Simulation summary

* MgAg2Cd (space group Fm-3m): PBEsol+D3(BJ) volume 16.9 Å3/atom [experiment: volume = 18.29 Å³/atom (diffraction)]